* In3BP4 in P-43m: PET-OMat-S (machine-learned potential) formation energy -0.09 eV per atom
* ordered Hf<sub>0.75</sub>Zr<sub>0.25</sub>S<sub>2</sub> in P-42m: SevenNet-l3i5 (machine-learned potential) formation energy -1.33 eV per atom
* CuCdO2 in P3m1: MACE-MPA-0 (machine-learned potential) formation energy -0.76 eV per atom
* ordered Ba<sub>0.5</sub>Ca<sub>0.5</sub>TiO<sub>3</sub> in Pmm2: SevenNet-0 (machine-learned potential) formation energy -3.12 eV per atom
* B<sub>3</sub>NPAs in P3m1: PET-MAD-S 1.6 (machine-learned potential) formation energy -0.10 eV per atom
* ordered Mg<sub>0.2</sub>Hg<sub>0.8</sub>O in R3m: PBE formation energy -0.61 eV per atom
* gamma-silicon nitride in Fd-3m: PET-OMat-S+D3(BJ) (machine-learned potential) formation energy -1.19 eV per atom [expt.: formation enthalpy -776 kJ/mol (powder, oxide melt drop solution calorimetry)]
* InAl5N6 in Cm: PBEsol formation energy -1.21 eV per atom
* NiCrP in P-62m: PBEsol formation energy -0.39 eV per atom
* B<sub>2</sub>NP in R3m: r2SCAN (remark: doubtful: it includes the strain energy of another functional's geometry) formation energy -0.34 eV per atom
* magnesium phosphide in Pn-3m: PBE formation energy -0.50 eV per atom [expt.: Mg3P2 (cubic, Ia-3): formation enthalpy -466 kJ/mol]
* SrPbZr<sub>2</sub>O<sub>6</sub> in P4/mmm: PBE (remark: doubtful: it includes the strain energy of another functional's geometry) formation energy -2.87 eV per atom
* Cr2MnAl3O9 in P21: PBE+U formation energy -2.58 eV per atom
* TaNbP2 in Pmm2: LDA formation energy -1.07 eV per atom
* GaGe in P6<sub>3</sub>/mmc: PBE formation energy 0.17 eV per atom
* Al<sub>2</sub>PN in P-4m2: LAK formation energy -0.85 eV per atom
* NiAs-type platinum monobismuthide: PET-MAD-S 1.6 (machine-learned potential) formation energy -0.28 eV per atom
* PtIr2NiSi4 in Pm: PBE (remark: doubtful: it includes the strain energy of another functional's geometry) formation energy -0.66 eV per atom
* InS in Pnnm: MACE-MPA-0 (machine-learned potential) (remark: doubtful: it relaxed to a cell whose proportions differ from the given one's by over 8%) formation energy -0.51 eV per atom [expt.: formation enthalpy -33 kcal/mol (298 K)]
* YIn<sub>2</sub>Cu<sub>3</sub>O<sub>6</sub> in C2/m: LDA (remark: doubtful: it includes the strain energy of another functional's geometry) formation energy -1.80 eV per atom
* copper(II) stannate in C2/m: PBEsol formation energy -1.13 eV per atom
* alpha-cristobalite silicon dioxide: r2SCAN+D3(BJ) formation energy -3.03 eV per atom [expt.: formation enthalpy -909.5 kJ/mol, or -3.142 eV/atom (α-cristobalite, 298 K)]
* ordered Cs<sub>0.5</sub>Li<sub>0.5</sub>Ta<sub>0.5</sub>Nb<sub>0.5</sub>O<sub>3</sub> in R3m: LDA formation energy -2.75 eV per atom
* PtRuNi<sub>2</sub>Si<sub>4</sub> in Pm: r2SCAN (remark: doubtful: it includes the strain energy of another functional's geometry) formation energy -0.57 eV per atom